First-principles data

1. orthorhombic CsRb6Na5O12 (Pmm2, orthorhombic): DFT (r2SCAN) calculated bandgap 1.78 eV
2. rock-salt zinc oxide (Fm-3m, cubic), (001) facet, 10.7 Å thick film: vdW-DF-cx E_vac − E_VBM 4.89 eV; vs experiment: ZnO (P63mc): ionisation energy = 7.82 eV (photoemission threshold)
3. 2H-GaCuO2, (10-10) facet, 13.1 Å thick film: r²SCAN+D3(BJ)-ATM CBM depth below vacuum 4.02 eV
4. orthorhombic hafnium oxide (HfO2) (Pbca, orthorhombic), (001) facet, 10.1 Å thick film: HSE06@PBE E_vac − E_VBM 8.37 eV
5. orthorhombic copper(II) selenide (CuSe) (Pmmn, orthorhombic), two-dimensional (2D) nanosheet, thickness of 4 layers: PBE+D3 calculated bandgap 0.00 eV
6. rhombohedral Cs2TiCl3Br3 (R3m, rhombohedral): PET-OMat-S (machine-learned potential) bulk modulus B_0 8 GPa
7. tetragonal BaSrNb2O6 (P4/mmm, tetragonal), neutral interstitial H atom, periodic cell with 30 atoms: DFT (PBEsol) N(E) within ~0.4 eV of E_F 0.236 states/eV per atom
8. aluminum nitride (AlN): AM05 average volume per atom 10.5 Å^3/atom; vs experiment: volume = 10.43 Å³/atom (diffraction)